First-principles data

Compound & Symmetry & Case & Functional & Remark & Formation energy [eV per atom] & experimental value \\
\hline
In4As3Sb & P-4m2 & - & MS1 & - & -0.21 & - \\
Cs3SF & Pm-3m & - & WC & - & -1.62 & - \\
ZrRuCo$_4$ & F-43m & - & DFT-PBEsol & - & -0.16 & - \\
In$_2$SnSe & Amm2 & - & DFT-HSE06 & doubtful: it includes the strain energy of another functional's geometry & -0.21 & - \\
HfZrW4Mo2C6 & Pm & - & PET-OMat-S (machine-learned potential) & - & -0.28 & - \\
BaCu$_2$O$_3$ & Cmmm & - & rMS-RPBEl & doubtful: it includes the strain energy of another functional's geometry & -1.15 & - \\
Ba$_2$CdBr$_6$ & P-31m & - & r2SCAN+rVV10 & - & -2.11 & - \\
Hf2TiSi2 & C2/m & - & SOGGA11 & - & -0.65 & - \\
Ca$_2$InGaN$_2$ & P4mm & - & DFT-PBEsol & - & -0.73 & - \\
SnSe & Imm2 & - & rev-vdW-DF2 & - & -0.47 & SnSe (Pnma): formation enthalpy -21.7 kcal/mol (298 K, hot-zone calorimetry) \\
Ag$_2$CdSnSe$_3$Te & Cm & - & DFT-HSE06 & - & -0.41 & - \\
tetragonal DyCu2Ga2 & I4/mmm, No. 139 & - & DFT-PBEsol & doubtful: the run may have ended in a false, metastable or unconverged electronic or spin state & -0.41 & - \\
Cr$_2$Pd$_3$Pt$_3$ & Fmmm & spins ferromagnetic & DFT-r2SCAN & doubtful: it includes the strain energy of another functional's geometry & -0.24 & - \\
Sb$_2$STe$_2$ & P2/m & - & r2SCAN+D4 & - & -0.15 & - \\
Cu$_2$SnS$_3$ & Cc & - & DFT-PBEsol & - & -0.37 & formation enthalpy -264 kJ/mol (from its formation enthalpy from sulphides) \\
CsUF$_6$ & R-3 & - & SevenNet-0 (machine-learned potential) & - & -3.44 & formation enthalpy -2739 kJ/mol (298.15 K, solution calorimetry) \\
Pd$_2$Zn$_3$ & P-3m1 & - & DFT-PBEsol & - & -0.34 & - \\
AlAsO$_4$ & P1 & - & DFT-HSE06 & - & -1.94 & AlAsO4 (P3121): formation enthalpy -1431.1 kJ/mol (298.15 K) \\
Hg3SSe2 & P3m1 & - & DFT-r2SCAN & doubtful & -0.22 & - \\
MgZnGa$_4$O$_8$ & Amm2 & - & DFT (LDA) & doubtful: it includes the strain energy of another functional's geometry & -2.17 & - \\
C$_4$N$_5$Te$_3$ & P-1 & - & PET-OMat-S (machine-learned potential) & doubtful: it includes the strain energy of another functional's geometry & 0.54 & - \\
MgHg$_2$Zn$_2$Se$_5$ & C222$_1$ & - & PET-OMat-S (machine-learned potential) & - & -0.60 & - \\
Y2PdZnO6 & R-3 & - & DFT-HSE06 & - & -2.26 & - \\
AgAuTl$_2$Te$_8$ & P-1 & - & DFT (LDA) & doubtful: it includes the strain energy of another functional's geometry & -0.02 & - \\
CrV$_2$ZnN & P4/mmm & - & DFT (LDA) & doubtful: it includes the strain energy of another functional's geometry & -0.66 & - \\
Sn$_7$Ga$_2$O$_6$ & C2/m & - & DFT-HSE06 & doubtful: it includes the strain energy of another functional's geometry & -0.71 & - \\
Cd$_4$SnSiO$_8$ & P2/m & - & MACE-MPA-0 (machine-learned potential) & - & -1.61 & - \\
HfCo$_2$NiSi$_5$ & P3m1 & - & DFT (LDA) & doubtful: it includes the strain energy of another functional's geometry & -0.58 & - \\
Rb$_2$LiAuH$_6$ & I4/mmm & - & DFT (LDA) & doubtful: it includes the strain energy of another functional's geometry & -0.27 & - \\
VInF$_3$ & Pm-3m & - & DFT-r2SCAN & - & -2.53 & - \\
Cu$_2$HgSiSeS$_2$Te & Cm & - & SevenNet-l3i5 (machine-learned potential) & - & -0.28 & - \\
PdAuIn$_2$ & P-3m1 & - & DFT-r2SCAN & - & -0.41 & - \\